DFT results

Calculations on lead hexaferrite in P6₃/mmc, #194 with PBE+U yield an a of 5.962 Å and a lattice parameter c of 23.331 Å. Experimentally, PbFe12O19 (P63/mmc) has a = 5.873, c = 23.007 Å (magnetoplumbite).
Calculations on perovskite KMgF3 in Pm-3m with r²SCAN+D3 yield an a of 3.963 Å. Experiment gives KMgF3 (Pm-3m) a = 3.973 Å (perovskite, cubic or pseudocubic perovskite cell).
With AM05, we obtain for NbCo3 in P63mc an a of 4.642 Å and a lattice parameter c of 15.186 Å.
With SCAN, we obtain for half-Heusler MnIrSn an a of 6.099 Å. Experimentally, it has a = 6.182 Å (diffraction).
Calculations on PbTaSe2 in P-6m2 with revPBE+D3 yield an a of 3.404 Å and a lattice parameter c of 9.323 Å. When it is measured, a = 3.45, c = 9.35 Å (alpha phase, hexagonal, X-ray diffraction).
With vdW-DF2, we obtain for tungsten oxytetrachloride in I4, #79 an a of 8.679 Å and a lattice parameter c of 4.006 Å. When it is measured, a = 8.463, c = 3.989 Å (tetragonal, X-ray powder diffraction).
With OFR2, we obtain for zinc-blende copper(I) fluoride an a of 4.750 Å.
With vdW-DF2, we obtain for the sodium aluminum germanide NaAlGe in P4/nmm, #129 an a of 4.270 Å and a lattice parameter c of 7.498 Å. In experiments on it, a = 4.163, c = 7.415 Å (anti-PbFCl type, tetragonal, XRD).
With B3LYP, we obtain for samarium oxide in C2/m, #12 an a of 14.484 Å, a lattice parameter b of 3.630 Å, a lattice parameter c of 8.937 Å and a unit-cell angle β of 100.36 °. When Sm2O3 (C2/m) is measured, a = 14.16, b = 3.621, c = 8.84 Å (powder X-ray diffraction, on the paper's own axes).
Calculations on C15 LuIr₂ with r²SCAN+D3 yield an a of 7.434 Å. When it is measured, a = 7.453 Å (diffraction).
Calculations on Rb2CuVS4 in Fddd with HSEsol yield an a of 5.389 Å, a lattice parameter b of 13.279 Å and a lattice parameter c of 23.228 Å. When it is measured, a = 5.448, b = 13.31, c = 23.431 Å (X-ray diffraction, on the paper's own axes).
With r²SCAN+D4, we obtain for Hg₃Se₂Br₂ in C2/m, #12 an a of 17.678 Å, a lattice parameter b of 9.422 Å, a lattice parameter c of 9.888 Å and a unit-cell angle β of 90.57 °. Measurements on Hg3Se2Br2 (C2/m) find a = 17.529, b = 9.408, c = 9.775 Å (on the paper's own axes).
With hybrid DFT (HSE06), we obtain for the strontium manganese arsenide SrMn₂As₂ in P3̄m1, #164 an a of 4.343 Å and a lattice parameter c of 7.320 Å. Experimentally, it has a = 4.306, c = 7.315 Å (X-ray diffraction).
Calculations on M'-YTaO4 in P2/c with revPBE yield an a of 5.161 Å, a lattice parameter b of 5.658 Å, a lattice parameter c of 5.348 Å and a unit-cell angle β of 95.94 °. Experiment gives it a = 5.11, c = 5.292 Å (XRD, on the paper's own axes).
With LAK, we obtain for half-Heusler MnNiSb an a of 6.002 Å. When it is measured, a = 5.929 Å.
Calculations on Heusler Pd₂ZrSn with vdW-DF-cx yield an a of 6.556 Å. Experiment gives it a = 6.561 Å (cubic MnCu2Al-type full Heusler, 300 K, powder XRD).
Calculations on B2 ZrRu with LAK yield an a of 3.309 Å. As measured, it has a = 3.25 Å (CsCl type).
Calculations on rhombohedral lanthanum aluminate in R3̄c, #167 with rVV10 yield an a of 5.435 Å and a lattice parameter c of 13.255 Å. As measured, it has a = 3.79 Å (pseudo-cubic perovskite, single crystal, pseudo-cubic lattice parameter).
Calculations on orthorhombic perovskite samarium scandate with vdW-DF2 yield an a of 5.898 Å, a lattice parameter b of 8.140 Å and a lattice parameter c of 5.630 Å. In the lab, it shows a = 5.759, b = 7.963, c = 5.528 Å (orthorhombic perovskite, Pnma setting, powder X-ray diffraction, on the paper's own axes).
Calculations on thallium tetrathiophosphate in Pnma, #62 with HSEsol yield an a of 8.768 Å, a lattice parameter b of 10.758 Å and a lattice parameter c of 8.985 Å. When it is measured, a = 8.733, b = 10.849, c = 8.959 Å (diffraction, on the paper's own axes).
With HSE06+D3, we obtain for Mg₂GeSe₄ in Pnma, #62 an a of 13.231 Å, a lattice parameter b of 7.690 Å and a lattice parameter c of 6.254 Å.
With B3LYP, we obtain for filled skutterudite PrFe₄P₁₂ an a of 7.894 Å. Experiment gives it a = 7.812 Å (single crystal, 300 K, synchrotron X-ray azimuthal scan).
With DFT (PBE), we obtain for lithium perchlorate in Pnma, #62 an a of 8.771 Å, a lattice parameter b of 7.053 Å and a lattice parameter c of 4.960 Å. In experiments on LiClO4 (Pnma), a = 8.645, b = 6.851, c = 4.825 Å (173 K, diffraction, on the paper's own axes).
Calculations on thallium gallium telluride in I4/mcm, #140 with r²SCAN0 yield an a of 8.571 Å and a lattice parameter c of 6.870 Å. In the lab, it shows a = 8.429, c = 6.865 Å (diffraction).
Calculations on Pb₂V₂O₅(SeO₃)₂ in P1̄, #2 with RPBE (remark: it relaxed far from the starting structure) yield an a of 8.964 Å, a lattice parameter b of 7.680 Å, a lattice parameter c of 10.919 Å, an interaxial angle alpha of 91.49 °, a unit-cell angle β of 98.99 ° and an interaxial angle gamma of 102.81 °.
Calculations on Ba₃Er₂P₄S₁₆ in Pbcn, #60 with HSEsol yield an a of 18.964 Å, a lattice parameter b of 10.202 Å and a lattice parameter c of 12.499 Å. In the lab, it shows a = 19.078, b = 10.241, c = 12.568 Å (293 K, diffraction, on the paper's own axes).
With HSEsol, we obtain for alpha-ThSi2-type lanthanum disilicide an a of 4.362 Å and a lattice parameter c of 13.415 Å. In the lab, it shows a = 4.281, c = 13.75 Å (diffraction).
With BLYP, we obtain for SmRh2 in Fd-3m an a of 7.739 Å. When it is measured, a = 7.505 Å (diffraction).
Calculations on Sr in Fm-3m with MS2 yield an a of 6.008 Å. In the lab, it shows a = 6.085 Å (α, fcc).
With DFT (LDA), we obtain for Na₂CdGe₂S₆ in Cc, #9 an a of 7.110 Å, a lattice parameter b of 12.466 Å, a lattice parameter c of 11.361 Å and a unit-cell angle β of 98.54 °.
With r²SCAN+D4, we obtain for orthorhombic perovskite scandium aluminate an a of 5.212 Å, a lattice parameter b of 7.188 Å and a lattice parameter c of 4.916 Å. Experimentally, ScAlO3 (Pnma) has a = 5.232, b = 7.204, c = 4.937 Å (diffraction, on the paper's own axes).
With DFT (r2SCAN), we obtain for Zr₂Ga intermetallic in I4/mcm, #140 an a of 6.705 Å and a lattice parameter c of 5.430 Å. Experiment gives it a = 6.712, c = 5.443 Å (CuAl2 type).